antifluorite Li2S (Fm-3m); DFT-r2SCAN; V/N 15 Å³/atom; vs measured: volume 15.62 Å³/atom (diffraction)
InTe (Fm-3m); r²SCAN+rVV10; lowest plasma energy ħω_p over all polarisations 6.73 eV; middle principal plasma frequency normalised by the highest 1; solar absorptivity of a planar surface 38 %; localised surface plasmon Q factor (−ε$_{1}$/ε$_{2}$) for 800 nm light 2.38; reflectivity at 800 nm 71 %; reflectance contrast between polarisations at 800 nm 0 points
spinel ZnFe2O4 (Fd-3m), (311) surface; r²SCAN+U (remark: may be polar); specific surface energy 1.4 J/m2
PtPSCl (010) surface (Pc); DFT-r2SCAN; specific surface energy 0.7 J/m2
CoZn (P4/mmm); DFT-r2SCAN; crystal density 8.55 g/cm³; E$_{hull}$ (compound itself excluded from the hull) 63 meV atom⁻¹; atomisation energy per atom 3.09 eV per atom; DOS at E$_{F}$ 0.35 per eV per atom
Y$_{2}$SnTe$_{4}$ (R$\bar{3}$m); r²SCAN+rVV10; incompressibility 29 GPa
Sb$_{4}$O$_{4}$BrF$_{3}$ (Pc), gap: G0W0, wavelength: 193, period: 100, width: 30, height: 150; Meep, on r²SCAN+rVV10 with the gap of G₀W₀@r²SCAN; ER of the wire-grid polarizer (WGP) at 193 nm 35.8 dB; wire grid polarizer transmission (193 nm) 24 %
Mg$_{3}$ZnInAsSe$_{4}$ (R3m); DFT-r2SCAN; V/N 26 Å³/atom